With GW (G0W0@PBE), we obtain for monoclinic Li₂ScBiS₄ (space group C2/m) a calculated Eg of 2.65 eV. With PBEsol, we obtain for monoclinic HfZr₅N₆ (space group P2/m) (-1.2% biaxial strain parallel to (001)) a volume per atom of 11.6 Å³/atom. With PBEsol, we obtain for monoclinic Pb₂SiSe₄ (space group P2₁/c) (+0.75% biaxial strain parallel to (001)) a longest Se–neighbour distance in the first coordination sphere of 2.293 angstrom and a lattice strain Δd/d0 of the (001) planes of -0.699 %. In experiments on NaAsF6 (R-3), a = 5.336, c = 13.979 Å (powder XRD). With PBEsol, we obtain for rhombohedral sodium hexafluoroarsenate (space group R-3) (remark: doubtful) a unit-cell parameter a of 5.276 angstrom. Calculations on tetragonal SrCaTi₂O₆ (space group I-42m) ((001) biaxial strain, ε∥ = -3.6%, ε⊥ = 0) with r2SCAN+D3(BJ)-ATM yield a mh* (harmonic average over directions) of 0.931 m_0, a strain energy Es of 42.47 meV atom⁻¹ and an avg. in-plane stress (+ = tension) of -17.89 GPa. With PBEsol, we obtain for Ag2Bi (space group P6/mmm) a DOS within ~0.2 eV of EF of 0.394 states/eV per atom and a Fermi velocity averaged over the Fermi surface of 8.821 10⁵ m/s. Calculations on hexagonal Mg₆LuSc (space group P-6m2) with PBEsol yield a unit-cell parameter a of 6.456 angstrom, a cell parameter along the c axis of 5.087 angstrom, a crystal density of 3.308 g cm⁻³, a mean nearest-neighbor separation of 3.151 angstrom, a shortest Mg nearest-neighbour distance of 3.149 angstrom and a longest Mg–neighbour distance in the first coordination sphere of 3.260 angstrom. Calculations on tetragonal PbZrO₂Se (space group P4/mmm) with PBEsol yield a ΔEf of -1.88 eV per atom. With PET-OMat-S (machine-learned potential), we obtain for trigonal PbHgSSe (space group P3m1) a lowest optical phonon frequency at Γ (imaginary shown as negative) of 17.00 1/cm. When Pd (Fm-3m) is measured, the C44 is 71.6 GPa (single crystal, 298 K), the Poisson's ratio is 0.39 (polycrystal, 295 K), the longitudinal speed of sound is 4540 m/s, or 4.54 km/s (fcc, 293 K), the transverse speed of sound is 1900 m/s (fcc) and the Debye temperature is 274 K (bulk value). Calculations on Pd (space group Fm-3m) with LAK yield an elastic stiffness constant C44 of 44.10 GPa, a ν_VRH of 0.411, a longitudinal acoustic velocity (polycrystalline average) of 3.889 km s⁻¹, a S-wave velocity of the polycrystalline material of 1.510 km s⁻¹ and an elastic-constant Debye temperature TD of 200.8 K. When LiTi2O4 (Fd-3m) is measured, the volume is 10.55 Å³/atom (diffraction). With RPBE, we obtain for spinel LiTi₂O₄ a volume per atom of 11.1 Å³/atom. Calculations on trigonal CdHgSTe (space group P3m1) with PBE yield a unit-cell parameter a of 4.457 angstrom, a cell parameter along the c axis of 7.287 angstrom, a crystal density of 6.260 g cm⁻³, a mean nearest-neighbor separation of 2.647 angstrom, a shortest Cd nearest-neighbour distance of 2.550 angstrom and a longest Cd–neighbour distance in the first coordination sphere of 2.804 angstrom. Calculations on rhombohedral Au₄InSb (space group R3) with PET-OMAD-S (machine-learned potential) yield a volume per atom of 19.6 Å³/atom. Calculations on cubic Cs₂MoNaF₆ (space group Fm-3m) with MACE-MPA-0 (machine-learned potential) yield a volume per atom of 18.7 Å³/atom. Calculations on NiCdZn2 (space group P4/mmm) with PBE yield a DOS within ~0.2 eV of EF of 0.383 states/eV per atom. Calculations on Li2AuSb (space group F-43m) (on the lattice of Li2AgSb) with PBEsol yield a mean nearest-neighbor separation of 2.834 angstrom and a mean bond length between the Au site and its 8 nearest neighbours of 2.834 angstrom.